DFT results

Ge₂Sb₂SeTe₄ in Cm, substitutional Pb on the Sb site (Pb(Sb)) (next to 2 Se and 4 Te), site fraction 1/8
functional: HSE06
remark: doubtful
theoretical widest gap near the Fermi level: 0.380 eV
theoretical gap between filled and empty levels: 0.000 eV
experiment: Ge2Sb2SeTe4 (alloy, R-3m): band gap = 0.59 eV (film, FTIR reflectance and ellipsometry)

GeInLa₂(010) surface in Amm2, 6.9 Å thin film
functional: MACE-MPA-0 (machine-learned potential)
remark: doubtful: the cell's symmetry or starting geometry may have kept it from a lower structure
surface energy: 0.91 J/m2

Hf2Zr3C2N3 in I4/mmm
functional: HSEsol
theoretical band gap: 0.00 eV

MoSeTe in Imm2, two-dimensional (2D) nanosheet, thickness 1 layer
functional: r2SCAN+rVV10+SOC
remark: doubtful: it includes the strain energy of another functional's geometry
formation energy: -0.44 eV/atom

ordered Ga₀.₂Al₀.₈N(100) surface in I4̄, 3.5 Å thin film
functional: PET-OMat-S+D3(BJ) (machine-learned potential)
surface energy: 3.70 J/m2

Cs2Rb2Na8AsP3 in Fmm2
functional: rMS-RPBEl
remark: doubtful: it includes the strain energy of another functional's geometry
formation energy: -0.28 eV/atom

As₃Cu₂OU₂ in P4/nmm
functional: PBEsol
density of states within about 0.4 eV of the Fermi level: 1.361 states/eV per atom
spin polarisation near the Fermi level: 81.43 %
largest spin moment on one atom: 1.743 μB

Al₃NiPt in P2₁/m
functional: r2SCAN
mean distance from Ni to its 11 nearest neighbours: 2.582 Å

Cs₂F₅In in P4/mmm, neutral F vacancy defect (Vac(F)) (5-fold site), 32-atom host supercell
functional: HSE06
mean outward shift of the defect site's first shell of neighbours: -0.187 Å
largest shift of a host atom: 0.187 Å

GeO₆Si₂ in Ima2
functional: HSE06+BSE
binding energy of the lowest direct exciton: 1.313 eV
refractive index at 589 nm with excitons: 1.641

PbGeTeO6 in P312
functional: SevenNet-0 (machine-learned potential)
remark: without LO-TO splitting
highest zone-center phonon frequency: 650 cm-1

BaMgGe in Pnma
functional: PET-OMAD-S (machine-learned potential)
bulk modulus: 35 GPa

Br₆Cs₂NaTi(110) surface in Fm3̄m, 11.5 Å thin film
functional: HSE06
largest spin moment on one atom: 0.916 μB

Ir₂Mo in Pnma, substitutional Pt on the Ir site (Pt(Ir)) (site 2 of 2), site fraction 1/16
functional: HSE06
density of states within about 0.4 eV of the Fermi level: 0.395 states/eV per atom

ordered Ta₀.₇₅Nb₀.₂₅Mo in P4/mmm, substitutional Zr on the Ta site (Zr(Ta)) (site 3 of 3), site fraction 1/12
functional: LDA
remark: doubtful: it includes the strain energy of another functional's geometry
substitution energy: 0.51 eV

EuRbS₂(112̄0) surface in R3̄m, 8.3 Å thin film
functional: MACE-MPA-0 (machine-learned potential)
surface energy: 0.53 J/m2